At the GGA-PBEsol level, Ru4PtNi [P3m1] shows a V/N of 13.2 Å3/atom.
According to r²SCAN, AgAlFBr3 [P1] has a V/N of 28.8 Å3/atom.
According to r²SCAN, Au2Pb5 [R-3m] (at 0.5 GPa) has a V/N of 28.9 Å3/atom.
According to CHGNet 0.3.0 (machine-learned potential), ZnWO4 [P2/c] has a V/N of 11.6 Å3/atom. In experiments on it, the volume is 11.07 Å³/atom (293 K, diffraction).
According to r²SCAN, InAu2Ag [Cmc21] has a V/N of 18.9 Å3/atom.
According to optPBE-vdW, GaSb [Pa-3] has a V/N of 28.0 Å3/atom.
According to PET-OMat-S+D3(BJ) (machine-learned potential), C12H10Cl2HgN2O4 [P-1] (biaxial ε_∥ = -3%, (001) plane) has a V/N of 10.8 Å3/atom. When unstrained C12H10Cl2HgN2O4 (P-1) is measured, the volume is 11.63 Å³/atom (298 K, diffraction).
At the DFT-LDA level, chalcopyrite AlAgSe2 shows a V/N of 23.3 Å3/atom. In the lab, it shows a volume of 23.83 Å³/atom (diffraction).
At the GGA-PBEsol level, PbSi3 [P-4m2] shows a V/N of 24.1 Å3/atom.
At the HISS level, TaZr2Ru4Ge2Si2 [Immm] shows a V/N of 15.3 Å3/atom.
At the MACE-MPA-0 (machine-learned potential) level, ordered AgAl0.5In0.5S0.5Te1.5 [P1] shows a V/N of 30.7 Å3/atom.
At the r²SCAN level, AgPdSrAsSb [P4/nmm] shows a V/N of 23.1 Å3/atom.
According to GGA-PBEsol, TaInO4 [P21212] has a V/N of 12.2 Å3/atom. As measured, TaInO4 (P2/c) has a volume of 11.98 Å³/atom (diffraction).
At the r2SCAN+rVV10 level, SnPS3 [R-3] shows a V/N of 24.0 Å3/atom. As measured, SnPS3 (P21/c) has a volume of 22.66 Å³/atom (diffraction).
According to MACE-MPA-0 (machine-learned potential), LaNi4Si [Cmmm] has a V/N of 14.4 Å3/atom.
At the GGA-PBEsol level, Al2MgO4 [R3m] shows a V/N of 9.5 Å3/atom. As measured, Al2MgO4 (Fd-3m) has a volume of 9.87 Å³/atom (diffraction).